Simulation summary

Mo2Pt2Se7Te (space group P3m1) by rVV10 → DOS within ~0.4 eV of EF 0.608 states/eV per atom, isotropic shear modulus μ (Hill approximation) 19.65 GPa, Young's modulus (Voigt–Reuss–Hill average) 50.90 GPa, elastic stiffness constant C11 106.0 GPa, elastic stiffness constant C12 31.93 GPa, elastic stiffness constant C13 28.42 GPa
NaAg2InCl6 (space group R3), -1.5% biaxial strain in the (0001) plane by WC → calculated band gap 1.48 eV
MgZnCdSe2Te (space group Cm) by HSE06 → mean separation ⟨d⟩ between zinc and its 4 closest neighbors 2.539 Å, mean separation ⟨d⟩ between cadmium and its 4 closest neighbors 2.701 Å
Y2SeS2 (space group C2/m) by DD-PBE0 → calculated band gap 2.37 eV
PbSn (space group Pmna) by HSE06 → volume per atom 38.4 A^3/atom
Lu2OSeF2 (space group R-3m), (11-20)-plane biaxial strain: +2% by PBEsol → ε(0) 17.1
ordered Ti0.5Zr0.5O2 (space group Pmc21) by DD-r2SCANH → calculated band gap 5.52 eV [experiment: Ti0.5Zr0.5O2 (alloy, Pbcn): band gap 3.65 eV (diffuse reflectance at room temperature)]
Pd2Se2IBr3 (space group Pm) by rev-vdW-DF2 → formation energy per atom -0.45 eV/atom
zirconium nitride (ZrN) (space group P63/mmc) by PET-OMAD-S (machine-learned potential) → isotropic shear modulus μ (Hill approximation) 144.3 GPa, Young's modulus (Voigt–Reuss–Hill average) 356.6 GPa, elastic stiffness constant C11 420.8 GPa, elastic stiffness constant C12 143.2 GPa, elastic stiffness constant C13 112.1 GPa, elastic stiffness constant C33 450.5 GPa [experiment: ZrN (fcc, Fm-3m): Young's modulus 510 GPa; ZrN (rock salt, Fm-3m): shear modulus 153 GPa (average shear modulus)]
zinc silver vanadium oxide (ZnAgVO4) (space group I-4) by HSE06 → volume per atom 15.6 A^3/atom
Mg2Zn2S3Se (space group P3m1), using the Cd2Zn2S3Se cell parameters by HSE12 → calculated band gap 3.31 eV
C3BrN (space group P21/m) by HSE06+D3 (remark: without LO-TO splitting) → highest-frequency Γ mode without LO–TO splitting 2391 cm⁻¹
NaLiSrSiO4 (space group I-4), -3% biaxial strain in the (001) plane, other dimensions held by r2SCAN → E(ε) − E(0) 17.22 meV per atom, avg. in-plane stress (+ = tension) -8.374 GPa
Ca-Rh-Mg compound Ca2Rh3Mg (space group R-3m) by PET-OMat-S (machine-learned potential) → lowest optical-branch frequency at the BZ center (negative for an imaginary mode) 69.40 cm⁻¹
PbNb2O6 (space group C2/m), +3% biaxial strain in the (001) plane by MACE-MPA-0 (machine-learned potential) → lowest optical-branch frequency at the BZ center (negative for an imaginary mode) 48.18 cm⁻¹
strontium magnesium titanium oxide (SrMg2Ti2O7) (space group Imm2), uniaxially strained by -3% along [100], zero transverse strain by r2SCAN → E(ε) − E(0) 10.66 meV per atom, stress along the uniaxial loading direction (positive for tension) -10.67 GPa
sodium calcium scandium fluoride (NaCaScF6) (space group P3) by DD-RSH-CAM → calculated band gap 13.40 eV
Li2GeSiS4 (space group Fmm2) by HISS+SOC → calculated minimum direct band gap 2.755 eV
InAlGa2N3As (space group Pm) by r2SCAN-L → DOS within ~0.2 eV of EF 0.071 states/eV per atom
Ta-Au-Cu compound TaAu2Cu (space group P4/mmm) by r2SCAN → DOS within ~0.2 eV of EF 0.474 states/eV per atom, mean Fermi speed 7.084 10⁵ m/s
K4HCl2Br (space group P2/m) by PBEsol → elastic-constant Debye temperature TD 220.8 K
pyrite-type MgO2 by SCAN (remark: doubtful: it includes the strain energy of another functional's geometry) → formation energy per atom -1.99 eV/atom [experiment: formation enthalpy -622 kJ/mol (298 K)]
TiCrIr6 (space group P4/mmm) by PET-OMat-S (machine-learned potential) → isotropic shear modulus μ (Hill approximation) 192.8 GPa, Young's modulus (Voigt–Reuss–Hill average) 474.6 GPa, elastic stiffness constant C11 573.4 GPa, elastic stiffness constant C12 100.3 GPa, elastic stiffness constant C13 204.5 GPa, elastic stiffness constant C33 474.9 GPa
Mo-Pt-Au compound MoPt2Au2 (space group P-3m1), +2% axial strain in the [1-100] direction by SCAN → DOS within ~0.2 eV of EF 0.789 states/eV per atom